SrIn2P2 (space group P63/mmc), La substituting for Sr, 1 in 6 | WC (remark: doubtful: the moment doesn't fit the electron count, so bands are partly filled on this k-mesh) | total spin moment per cell 0.777 μ_B | max. atomic spin moment m_s 0.086 μ_B
orthorhombic TiTaCoAl3(010) surface (space group Amm2), d_slab = 5.6 Å | DFT (LDA) | magnetization M 0.00 μB/atom
monoclinic Ni3Sn2Bi2 (space group C2/m) | DFT-PBEsol (remark: without LO-TO splitting) | maximum zone-center phonon frequency (no LO-TO splitting) 204 cm^-1
tetragonal SnF4 (space group I4/mmm), 2D sheet, 2-layer | HSE06@PBE | computed minimum vertical band gap 6.119 eV
rhombohedral Nb3Cr3Ga2 (space group R32) | PET-OMat-S (machine-learned potential) | ΔE_f -0.02 eV atom⁻¹
Nb2W2Mo (space group I4/mmm) | SevenNet-0 (machine-learned potential) | ΔE_f -0.16 eV atom⁻¹
ε-FeSi-type NiSi, Si-site Bi, Bi doping level: 6.25% | LAK | density of states N(E) averaged over approximately E_F ± 0.4 eV 0.323 states/eV per atom
rhombohedral Si2CGe (space group R3m) | DFT-r2SCAN | ΔE_f 0.34 eV atom⁻¹
α-Ga2O3(0001) surface, d_slab = 13.5 Å | rev-vdW-DF2 (remark: doubtful: it includes the strain energy of another functional's geometry) | surface energy σ 1.29 J/m^2
orthorhombic KNaTaNbO6 (space group Pmmm) | GW (G0W0@PBE) | computed bandgap energy 2.94 eV
orthorhombic Ir2PdNi3Si3 (space group Amm2) | r²SCAN+rVV10 (remark: doubtful: it includes the strain energy of another functional's geometry) | ΔE_f -0.57 eV atom⁻¹
CdI2, Cd-site Ga in a sheet, substituted fraction x = 1/12 | BLYP+D3(BJ) (remark: doubtful: it includes the strain energy of another functional's geometry) | substitution energy E_sub 0.78 eV
SnGe2SeTe2 (space group Cm) | PET-OMat-S (machine-learned potential) | softest optical mode frequency at q = 0 (negative if unstable) 49.99 cm^-1
rhombohedral SrCaBr4(11-20) surface (space group R-3m), d_slab = 7.8 Å | HSE06@PBE | computed bandgap energy 4.55 eV
rhombohedral Tl2O (space group R-3m) | SevenNet-l3i5+D3(BJ) (machine-learned potential) | ΔE_f -0.61 eV atom⁻¹ [expt.: formation enthalpy = -42.7 kcal/mol (298 K)]
Na2AgCuO4 (space group Pm), neutral Ag vacancy, under +0.5% of biaxial strain in the (100) plane (on the ordered crystal's own axes), 32-atom cell, from the pure elements | DFT-PBE | ΔE_f 3.49 eV
trigonal TiTaAlC(11-20) surface (space group P-3m1), d_slab = 7.7 Å | SevenNet-l3i5 (machine-learned potential) | surface energy σ 2.26 J/m^2
tetragonal AgAuCu2In8 (space group P422) | DFT-r2SCAN | ΔE_f -0.07 eV atom⁻¹
ZnSe(110) surface, d_slab = 11.8 Å | DFT-HSE06 | computed bandgap energy 3.02 eV [expt.: bulk ZnSe (F-43m): band gap = 2.69 eV (bulk, UV-Vis absorption)]
tetragonal CaMnSi(100) surface (space group P4/nmm), d_slab = 7.9 Å | DFT (LDA) | density of states N(E) averaged over approximately E_F ± 0.2 eV 0.631 states/eV per atom | spin polarization near the Fermi level 2.07 % | max. atomic spin moment m_s 2.989 μ_B
rhombohedral MoSeTe (space group R3m), 2D sheet, 4-layer | PBE+D3(BJ) | cleavage energy 0.69 J/m^2
Ir4Pd (space group C2/m), (100) surface, 11.9 Å film | DFT-PBE | density of states N(E) averaged over approximately E_F ± 0.2 eV 1.193 states/eV per atom
orthorhombic TiSe (space group Pnma) | GFN1-xTB (tight binding) (remark: doubtful: it relaxed to a cell whose proportions differ from the given one's by over 8%) | density of states N(E) averaged over approximately E_F ± 0.4 eV 3.210 states/eV per atom
trigonal Ga2NP (space group P3m1), neutral P vacancy (site 1 of 2), 32 atoms per supercell | DFT-PBEsol (remark: doubtful) | total spin moment per cell 0.076 μ_B | max. atomic spin moment m_s 0.006 μ_B
TaNbO5 (space group Pmc21), Hf substituting for Ta, 1 in 4 | DFT-PBEsol (remark: doubtful) | substitution energy E_sub 0.55 eV
Ti2CoCuSb2 (space group R3m), (11-20) surface, 8.4 Å film | revPBE | density of states N(E) averaged over approximately E_F ± 0.2 eV 0.671 states/eV per atom
monoclinic Sc3InGa2N6 (space group Cm) | DFT-r2SCAN | computed bandgap energy 1.71 eV
cubic Zr3Al(111) surface (space group Pm-3m), d_slab = 7.6 Å | DFT-PBEsol | density of states N(E) averaged over approximately E_F ± 0.2 eV 1.808 states/eV per atom
rhombohedral BiFeO3, Bi-site Cd, substituted fraction x = 1/6 | revPBE | total spin moment per cell 1 μ_B | max. atomic spin moment m_s 3.774 μ_B
2H-InSe (space group P6_3/mmc), neutral O interstitial, 32-atom supercell at -4.5% (0001) epitaxial strain | PBE+D4 | computed largest E_g near the Fermi energy 0.884 eV | computed HOMO-LUMO gap 0.884 eV [expt.: undoped InSe (P63/mmc): band gap = 1.28 eV]
tetragonal ZrGeO4(100) surface (space group I-4m2), d_slab = 7.7 Å | HSE06@PBE | E_vac − E_CBM 3.56 eV
tetragonal Cd3Hg2SeTe4(100) surface (space group I-4m2), d_slab = 7.0 Å | PET-OMAD-S+D3(BJ) (machine-learned potential) | surface energy σ 0.46 J/m^2